Calculated properties

GdCrO4 (I41/amd) by r2SCAN+U -> net spin moment 1.3 μ_B/atom [measured: saturation moment per atom 1.312 μB (powder, 4 K, SQUID magnetometry at 9 T)]
rhombohedral GeS₂Br₆F₆ (R3̄m) by r2SCAN+D4 -> net spin moment 0.0 μ_B/atom
trigonal Li₂AuBi (P3̄m1) by r2SCAN -> net spin moment 0.0 μ_B/atom
tetragonal Cs₂AgNbS₄ (I4̄) by r2SCAN+rVV10 -> net spin moment 0.0 μ_B/atom
orthorhombic Cs₂MnTe₂ (Ibam) by r2SCAN -> net spin moment 0.0 μ_B/atom
trigonal CaTh₂I₆ (P3̄m1) by r2SCAN+rVV10 -> net spin moment 0.0 μ_B/atom
CeMg2Ni8B (R-3m) by r2SCAN -> net spin moment 0.0 μ_B/atom
cubic Cu₂MnSn (Fm3̄m) by PBE -> net spin moment 1.0 μ_B/atom [measured: saturation moment per atom 1.02 μB (printed as average moment per Mn atom)]
ErScO3 (Pnma) by PBE (remark: 4f moments left out) -> net spin moment 0.0 μ_B/atom
rhombohedral Ba₃LaBi₃ (R3c) by r2SCAN -> net spin moment 0.0 μ_B/atom
tetragonal CrNbVO₆ (P4₂nm) by PBE+U -> net spin moment 0.4 μ_B/atom
vacancy-ordered double perovskite Rb₂ZrCl₆ (Fm3̄m) by r2SCAN+rVV10 -> net spin moment 0.0 μ_B/atom